Calculated properties

Formula & Symmetry & Method & Volume [Å³ per atom] & lab value \\
\hline
Ag2SnSe2S & Cmc21 & HSE06+D3 & 25 & - \\
cubic CoTiLiSi & F$\bar{4}$3m & r2SCAN+rVV10 & 12 & - \\
monoclinic Ag$_2$GeS$_3$ & P2$_1$/c & DFT (r2SCAN) & 22 & Ag2GeS3 (Cmc21): volume = 22.06 Å³/atom (diffraction) \\
monoclinic HgCu$_2$SiTeS$_3$ & Cm & r2SCAN+rVV10 & 21 & - \\
sulvanite-type VCu$_3$Te$_4$ & P$\bar{4}$3m & DFT (r2SCAN) & 26 & - \\
monoclinic CuLiP & C2/m & DFT (r2SCAN) & 14 & - \\
monoclinic GdICl$_2$ & P2$_1$/m & DFT (r2SCAN) & 30 & - \\
orthorhombic PtY$_3$Ge$_2$ & Pnma & DFT (r2SCAN) & 23 & - \\
tetragonal Rh$_5$Sc$_2$P$_2$ & P4/mmm & DFT (r2SCAN) & 15 & - \\
cubic In$_{32}$BP$_{31}$ & P$\bar{4}$3m & r2SCAN+rVV10 & 25 & - \\
orthorhombic Nd$_3$N$_2$SeBr & Pnma & r2SCAN+D4 & 25 & - \\
rhombohedral Sn$_3$TiNd$_4$O$_{14}$ & R$\bar{3}$m & DFT (r2SCAN) & 13 & - \\